DFT results

According to revM11, Cd₂Zn₃S₄Se (space group P1) has a calculated band gap E_g of 7.15 eV.
According to rVV10, Fe substituting for V (6-fold site) in Mo2V2STe7 (space group P3m1) (1 in 6) (remark: doubtful) has a substitutional energy of 0.51 eV.
At the hybrid DFT (HSE06) level, the neutral oxygen vacancy (site 2 of 3) in Bi₂AgIrO₈ (space group P2/m) (periodic cell with 24 atoms) shows a DOS near E_F (about ±0.4 eV) of 0.354 states/eV per atom.
At the DFT (r2SCAN) level, AuCo₂Te₄ (space group I4₁/amd) shows a DOS near E_F (about ±0.4 eV) of 0.343 states/eV per atom.
At the hybrid DFT (HSE06) level, the (11-20) surface plane of strontium metatantalate (space group P-31m) (10.6 Å thick layer) shows a γ_surf of 0.91 J/m2.
According to DD-RSH-CAM, a zinc substitutional on niobium in monoclinic lanthanum orthoniobate (site fraction 1/4) (remark: doubtful) has a calculated max. energy gap near E_F of 2.198 eV. In experiments on undoped LaNbO4 (monoclinic fergusonite, C2/c), the band gap is 4.35 eV (powder, UV-vis diffuse reflectance).
According to r2SCAN+SOC, the (110) surface plane of BiSnAu (space group F-43m) (4.8 Å thick layer) has a work function Φ of 4.22 eV.
At the PET-MAD-S 1.6 (machine-learned potential) level, a neutral C interstitial in CaPt6B2 (space group P-31m) (27-atom cell, from the pure elements) shows an E_form of 2.42 eV.
According to mTASK, an isolated sheet of HfSSe (space group C2/m) (3 monolayers) has an ionisation energy of 6.23 eV.
According to SCAN, P substituting for As (site 2 of 4) in Mn4As6S3 (space group R3m) (1 in 12) (remark: doubtful: the average over energy may be far from the value at the Fermi level itself, and can even change the other way) has a DOS near E_F (about ±0.4 eV) of 0.162 states/eV per atom.
According to DFT (LDA), the (001) surface plane of CrCoP₂ (space group P2₁/m) (5.8 Å thick layer) (remark: doubtful: it includes the strain energy of another functional's geometry) has a γ_surf of 2.59 J/m2.
According to hybrid DFT (HSE06), In₄ZnMg₃As₄Se₄ (space group R3m) has a calculated band gap E_g of 1.27 eV.